Simulation summary

According to PET-MAD-S 1.6 (machine-learned potential), V$_{2}$SrBaO$_{7}$ [C2] has an average volume per atom of 17.3 Å^3/atom.

According to PET-OMat-S (machine-learned potential), Th$_{2}$N$_{2}$Se [P-3m1] (-2% [1-100] uniaxial strain) has an average volume per atom of 20.2 Å^3/atom.

According to r2SCAN+SOC, wolframite-type WZnO$_{4}$ (+2% [010] uniaxial strain) has an average volume per atom of 11.0 Å^3/atom. Experimentally, unstrained WZnO4 (P2/c) has a volume of 11.03 Å³/atom (diffraction).

According to MACE-MPA-0 (machine-learned potential), Tl$_{3}$Y$_{3}$S$_{3}$TeSe$_{2}$ [Cm] has an average volume per atom of 29.4 Å^3/atom.

At the r2SCAN level, CuAu-ordered InCuS$_{2}$ (biaxially strained by +1.5% in the (110) plane) shows an average volume per atom of 21.4 Å^3/atom. In the lab, unstrained InCuS2 (I-42d) shows a volume of 21.22 Å³/atom (diffraction).

At the r2SCAN level, Ag$_{4}$AuRh [Pmmm] shows an average volume per atom of 16.7 Å^3/atom.

According to PET-MAD-S 1.6+D3(BJ) (machine-learned potential), AuCs$_{5}$I$_{4}$ [I4/mmm] has an average volume per atom of 54.7 Å^3/atom.

According to r2SCAN+SOC, NaAgAlF6 [C2] has an average volume per atom of 13.2 Å^3/atom.

At the PET-OMat-S (machine-learned potential) level, L12 CoNi$_{3}$ (biaxially strained by +1.6% in the (001) plane) shows an average volume per atom of 10.9 Å^3/atom.

According to MS-B86bl, NiIr$_{2}$Ba [R-3m] has an average volume per atom of 22.9 Å^3/atom.

According to r2SCAN+SOC, Mg4AuCu [I422, #97] has an average volume per atom of 18.8 Å^3/atom.

According to SevenNet-l3i5 (machine-learned potential), V$_{3}$B$_{4}$ [Immm] has an average volume per atom of 8.6 Å^3/atom. Experimentally, it has a volume of 8.62 Å³/atom (295 K, diffraction).

At the HSE06+D3(BJ) level, ZrRb$_{2}$Cl$_{6}$ [R-3] (biaxially strained by +1.2% in the (11-20) plane) shows an average volume per atom of 28.4 Å^3/atom. When unstrained ZrRb2Cl6 (Fm-3m) is measured, the volume is 29.29 Å³/atom (diffraction).

At the GFN1-xTB (tight binding) level, SbGa3P3As [R3m] shows an average volume per atom of 24.0 Å^3/atom.

According to PET-MAD-S 1.6 (machine-learned potential), Al$_{2}$GaP$_{3}$ [Imm2] has an average volume per atom of 20.4 Å^3/atom.

At the PET-MAD-S 1.6 (machine-learned potential) level, In$_{2}$Cu$_{2}$Co$_{2}$TiZr [P-4m2] shows an average volume per atom of 15.0 Å^3/atom.

According to MS2, CrTa [Pm-3m] has an average volume per atom of 14.5 Å^3/atom.

At the SevenNet-0 (machine-learned potential) level, Pd$_{3}$CaSr$_{2}$Si$_{6}$ [C2/m] shows an average volume per atom of 20.4 Å^3/atom.

According to PBEsol, VLiTe$_{2}$ [P6$_{3}$/mmc] (biaxially strained by -1% in the (0001) plane) has an average volume per atom of 20.6 Å^3/atom.

At the r2SCAN level, Mg$_{8}$Te$_{7}$O [P3m1] shows an average volume per atom of 29.7 Å^3/atom.

According to MACE-MPA-0 (machine-learned potential), rhombohedral BiFeO3 [R3c] (-1% biaxial strain in the (0001) plane) has an average volume per atom of 13.0 Å^3/atom. In the lab, unstrained BiFeO3 (R3c) shows a volume of 12.40 Å³/atom (10 K, diffraction).

At the r2SCAN level, ZnPb$_{2}$Se$_{2}$Te [P-3m1] shows an average volume per atom of 27.2 Å^3/atom.

At the HSE06 level, MgAs2O6 [P-31m] (-2.4% uniaxial strain along [11-20]) shows an average volume per atom of 9.8 Å^3/atom.

According to r2SCAN, Mg3MoP4 [Pmn21] has an average volume per atom of 23.7 Å^3/atom.